When alpha-dirhodium trioxide is calculated with HSE06@PBE, the calculated band gap is 1.97 eV. Experiment gives it an optical gap of 1.22 eV (Rh2O3-I, corundum, indirect, weak transition near 830 nm, reflectance). We ran GGA-PBEsol on NaPbI<sub>3</sub> [Pm-3m] and found that its shear modulus (Hill average) is 6.23 GPa, its Young's modulus (Hill average) is 16.69 GPa, its elastic constant C11 is 43.54 GPa, its elastic constant C12 is 4.16 GPa, its elastic constant C44 is 2.13 GPa and its Poisson's ratio (Hill average) is 0.339. When HgCd<sub>3</sub>S<sub>3</sub>Se [P3m1] is calculated with WC, the hole mass (harmonic mean over directions) is 0.181 m_e. We ran EAM (force field) on Pt<sub>4</sub>Au<sub>3</sub> [R3m] and found that its lowest optical phonon at the zone centre (negative if imaginary) is 21.04 cm⁻¹. We ran PBE+D3(BJ) on InGaP2 [P3m1] and found that its energy of formation is -0.28 eV per atom. When NaTlSb<sub>2</sub>Se<sub>4</sub> [C2/m] (-1% uniaxial strain along [001]) is calculated with SevenNet-0 (machine-learned potential), the volume is 28.2 Å³ per atom. We ran HSEsol on ScN (scandium(III) nitride) [Fm-3m] (on the lattice of InN) and found that its calculated smallest direct gap is 2.108 eV. Measurements on unstrained ScN (rock-salt, Fm-3m) find a smallest direct gap of 2.1 eV. We ran TPSS on Hf<sub>3</sub>TiNb<sub>2</sub>N<sub>6</sub> [C2/m] (+1.5% uniaxial strain along [001]) and found that its density of states within about 0.4 eV of the Fermi level is 0.358 states/eV per atom. We ran GGA-PBEsol on 4H-BaRuO3 [P63/mmc] (+3% biaxial strain in the (0001) plane) and found that its volume is 13.9 Å³ per atom. In the lab, unstrained BaRuO3 (R-3m) shows a volume of 13.78 Å³/atom (diffraction). We ran LDA on TaMoS<sub>3</sub>Se [P3m1] and found that its density of states within about 0.2 eV of the Fermi level is 0.439 states/eV per atom. When TiMoSeS [P3m1] (-0.75% uniaxial strain along [11-20]) is calculated with PET-OMAD-S (machine-learned potential), the volume is 14.9 Å³ per atom. We ran GGA-PBE on LuFeGe [Pnma] and found that its net moment is 0.00 μB per atom. We ran HSE06 on Pb<sub>3</sub>Si<sub>3</sub>N<sub>8</sub> [R3] and found that its calculated smallest direct gap is 1.464 eV. When ordered Ga<sub>0.25</sub>Al<sub>0.75</sub>N [Pm] is calculated with GGA-PBEsol, the lattice constant a is 5.418 Å, the lattice constant b is 3.130 Å, the lattice constant c is 10.08 Å, the density is 4.014 g/cm³, the mean distance to the nearest neighbour is 1.897 Å and the β of the conventional cell is 90.00 °. We ran PBE0 on rock-salt NaCl [Fm-3m] and found that its calculated smallest direct gap is 7.273 eV. Experimentally, it has a band gap of 8.6 eV (298 K). When rutile tin(IV) oxide [P4<sub>2</sub>/mnm] (+1% biaxial strain in the (001) plane) is calculated with rigid-ion Morse (force field), the lowest optical phonon at the zone centre (negative if imaginary) is 169.7 cm⁻¹. We ran GGA-PBE on TaNbSe<sub>3</sub> [P2<sub>1</sub>/m] and found that its volume is 20.5 Å³ per atom. We ran GGA-PBEsol on TiWO5 [Pmc21] and found that its lattice constant a is 3.366 Å, its lattice constant b is 11.86 Å, its lattice constant c is 5.602 Å, its density is 4.631 g/cm³ and its mean distance to the nearest neighbour is 1.784 Å. When B<sub>4</sub>Ge [R-3m] is calculated with GGA-PBEsol, the volume is 9.5 Å³ per atom. When BaPbN<sub>2</sub>C<sub>2</sub>S<sub>2</sub>Cl<sub>2</sub> [Pm] is calculated with SevenNet-l3i5 (machine-learned potential), the energy of formation is -0.75 eV per atom. When MgCdSSe [Pmm2] is calculated with PET-OMat-S (machine-learned potential), the bulk modulus is 49 GPa. We ran WC on KLaTi<sub>2</sub>O<sub>6</sub> [P4/mmm] (+3.6% shear strain between [100] and [001]) (remark: doubtful) and found that its hole mass (harmonic mean over directions) is 1.361 m_e. When Ge<sub>2</sub>CO<sub>6</sub> [C222] is calculated with r²SCAN, the calculated band gap is 4.25 eV. We ran GGA-PBE on LiAuCu [Imma] and found that its volume is 16.4 Å³ per atom. We ran MACE-MPA-0 (machine-learned potential) on TiTa<sub>5</sub>Ru<sub>6</sub> [P2/m] (-1% biaxial strain in the (010) plane) and found that its volume is 15.7 Å³ per atom. When NaAg<sub>2</sub>PS<sub>4</sub> [I-4] is calculated with MACE-MPA-0+D3(BJ) (machine-learned potential), the energy relative to the I-42m order is 47.73 meV/atom. When antiperovskite Sc3InB [Pm-3m] (at 12 GPa) is calculated with GGA-PBEsol, the volume is 17.7 Å³ per atom. In the lab, Sc3InB (Pm-3m) at ambient pressure shows a volume of 18.96 Å³/atom (diffraction). When InAl<sub>2</sub>N<sub>3</sub> [Cm] (+1.2% biaxial strain in the (010) plane) is calculated with GGA-PBE, the longest distance from N to its first shell of neighbours is 2.200 Å and the strain normal to the (010) plane is -0.749 %. We ran WC on GeBiSbTe4 [C2/m] (+2% biaxial strain in the (001) plane) (remark: doubtful: the average over energy may be far from the value at the Fermi level itself, and can even change the other way) and found that its density of states within about 0.4 eV of the Fermi level is 0.441 states/eV per atom. When HfTi4S3Se7 [P3m1] (-2.4% biaxial strain in the (0001) plane) is calculated with r2SCAN+D3(BJ), the strain normal to the (0001) plane is 1.280 %. When ordered Mg<sub>0.25</sub>Hg<sub>0.75</sub> [Pm-3m] is calculated with r²SCAN, the volume is 22.5 Å³ per atom. When ordered SnS<sub>1.75</sub>Se<sub>0.25</sub> [R3m] is calculated with GGA-PBEsol, the lattice constant a is 7.385 Å, the lattice constant c is 17.88 Å, the density is 4.590 g/cm³ and the mean distance to the nearest neighbour is 2.580 Å.